DFT results

According to rSCAN, rock-salt MgS [Fm-3m] has an atomic volume of 17.6 Å^3/atom. Experiment gives it a volume of 17.61 Å³/atom (diffraction).

According to vdW-DF, the (110) surface of rock salt magnesium selenide [#225] (5.8-Å-thick slab) has a γ_surf of 0.92 J/m².

At the PBE level, the (10-10) surface of TiSiC₂ [#186] (11.2-Å-thick slab) shows an E_vac − E_CBM of 4.38 eV.

At the MACE-MPA-0 (machine-learned potential) level, TiCoCu₂ [#47] shows an E_form of 0.00 eV per atom.